Simulation summary

LuCu3S3 (R-3, no. 148); HSE; atomic volume 17.4 Å3/atom
Ni2UO6 (P312, no. 149); r2SCAN+rVV10; atomic volume 10.5 Å3/atom
NdMnSb2 (P4/nmm); r²SCAN; atomic volume 25.7 Å3/atom
Li5Fe2O8 (P2); r2SCAN+U; atomic volume 8.7 Å3/atom
FeO (I-4m2); r2SCAN+U; atomic volume 12.3 Å3/atom; vs experimental value: FeO (R-3m): volume = 10.05 Å³/atom (10 K, diffraction)
SrIn2O4 (Fd-3m, no. 227); GGA-PBE; atomic volume 15.7 Å3/atom; vs experimental value: SrIn2O4 (Pnma): volume = 13.10 Å³/atom (diffraction)
Ta3Te2Cl5 (P-1, no. 2); r2SCAN+rVV10; atomic volume 23.9 Å3/atom
BaPt (Fm-3m); GGA-PBE; atomic volume 33.2 Å3/atom; vs experimental value: BaPt (P63/mmc): volume = 30.01 Å³/atom (293 K, diffraction)